Sr2LaNbO6 (space group C2/m) / r²SCAN / hole conductivity effective mass (directional harmonic mean): 3.194 mₑ
CsK2I3 (space group P-3m1) / GW (G0W0 from r²SCAN) / calculated E_g^dir: 6.383 eV
Mn2AlB2 MAB phase / HSE06 / atomic volume: 8.8 Å³/atom [experiment: volume 9.35 Å³/atom (diffraction)]
Cu8SnGe (space group P422), under uniaxial strain of +1% in the [110] direction, other dimensions fixed / PBEsol+SOC / near-Fermi-level density of states (DOS, window half-width ≈ 0.2 eV): 0.277 states/eV per atom / energy relative to the unstrained structure: 0.780 meV per atom / uniaxial stress σ (positive in tension): 1.791 GPa